Simulation summary

Task: estimate the PBEsol result for Mg2PCl [R3m, No. 160] (remark: doubtful: it includes the strain energy of another functional's geometry).
Answer: formation energy -0.84 eV per atom

Q: What does LDA give for Re2MoO9 [I4/mmm, No. 139] (I4/mmm atomic arrangement with 56% mixed pairs)?
A: The formation energy is -2.22 eV per atom.

Task: estimate the WC result for Rb2O6BrCl [Cm] (remark: doubtful: it includes the strain energy of another functional's geometry).
Answer: formation energy -0.73 eV per atom

Q: What does MACE-MPA-0 (machine-learned potential) give for HfNbCN [P4/mmm, No. 123]?
A: The formation energy is -1.20 eV per atom.

Task: estimate the PBE result for Fe6AlBiN2 [Fm-3m, No. 225].
Answer: formation energy 0.02 eV per atom

Q: What does vdW-DF-C09 give for LiMg2Ga [Fm-3m]?
A: The formation energy is -0.19 eV per atom.

Q: What does revPBE give for ScV3As5 [P-62m, No. 189] (remark: doubtful: it includes the strain energy of another functional's geometry)?
A: The formation energy is -0.03 eV per atom.

Task: estimate the SCAN result for RuRh [P-6m2, No. 187].
Answer: formation energy 0.04 eV per atom

Task: estimate the PBEsol result for SrHgF3 [R3c, No. 161].
Answer: formation energy -2.55 eV per atom

Q: What does r2SCAN give for alpha-CsPbI3 [Pm-3m, No. 221]?
A: The formation energy is -1.31 eV per atom.
Experiment gives CsPbI3 (Pnma) a formation enthalpy of -538.9 kJ/mol (solution calorimetry in DMSO).

Task: estimate the LDA result for SrBiCuS3 [Cmcm, No. 63] (remark: doubtful: it includes the strain energy of another functional's geometry).
Answer: formation energy -1.01 eV per atom

Q: What does LDA give for Nb3AlC2 [P63/mmc] (remark: doubtful: it includes the strain energy of another functional's geometry)?
A: The formation energy is -0.65 eV per atom.